Simulation summary

[DFT (r2SCAN)] AgO (P42/mmc), +1.6% biaxial strain in the (001) plane, other dimensions held (remark: without LO-TO splitting): top zone-centre optical mode = 445 cm^-1
[PET-MAD-S 1.6 (machine-learned potential)] CsCl-type AuZn (remark: without LO-TO splitting): top zone-centre optical mode = 132 cm^-1
[DFT-LDA] cubic perovskite BaZrO₃, (001) in-plane biaxial strain of -0.75% (remark: without LO-TO splitting): top zone-centre optical mode = 550 cm^-1 [experiment: unstrained BaZrO3 (cubic perovskite, Pm-3m): highest zone-centre phonon 516 cm⁻¹ (single crystal, infrared reflectivity with Kramers-Kronig analysis)]
[MACE-MPA-0 (machine-learned potential)] ordered Ba₀.₅Ca₀.₅PbO₃ (P4/mmm) (remark: without LO-TO splitting): top zone-centre optical mode = 673 cm^-1
[PET-OMAD-S (machine-learned potential)] YGaN₂ (P3m1) (remark: without LO-TO splitting): top zone-centre optical mode = 623 cm^-1
[MACE-MPA-0 (machine-learned potential)] calcite-type NaNO₃ (remark: without LO-TO splitting): top zone-centre optical mode = 1352 cm^-1 [experiment: NaNO3 (R-3c): highest zone-centre phonon 1384 cm⁻¹ (powder, film, micro-Raman)]
[DFT (PBE)] ordered PbHf₀.₅Ti₀.₅O₃ (Pmm2), (001) in-plane biaxial strain of -0.8% (remark: without LO-TO splitting): top zone-centre optical mode = 714 cm^-1
[DFT (PBE)] fct FePt, biaxially strained by +1.6% in the (001) plane, cell otherwise fixed (remark: without LO-TO splitting): top zone-centre optical mode = 211 cm^-1
[DFT (PBEsol)] CdTiPAs (R3m), (0001) in-plane biaxial strain of -2% (remark: without LO-TO splitting): top zone-centre optical mode = 437 cm^-1
[EAM (force field)] CoNi₂Cu₂ (R3m) (remark: without LO-TO splitting): top zone-centre optical mode = 300 cm^-1
[DFT (PBE)] ordered Ge₀.₅Si₀.₅C (P4̄m2) (remark: without LO-TO splitting): top zone-centre optical mode = 762 cm^-1
[r2SCAN+D3(BJ)-ATM] AlS (P63mc) (remark: without LO-TO splitting): top zone-centre optical mode = 504 cm^-1
[EAM (force field)] FePtPd₆ (P4/mmm) (remark: without LO-TO splitting): top zone-centre optical mode = 222 cm^-1
[SevenNet-l3i5 (machine-learned potential)] Ti6IrPd (P-6m2) (remark: without LO-TO splitting): top zone-centre optical mode = 212 cm^-1
[rev-vdW-DF2] PbBr₂ (Cmce), (001) in-plane biaxial strain of +2% (remark: without LO-TO splitting): top zone-centre optical mode = 137 cm^-1
[PET-MAD-S 1.6 (machine-learned potential)] WC-type MoN (P6̄m2) (remark: without LO-TO splitting): top zone-centre optical mode = 392 cm^-1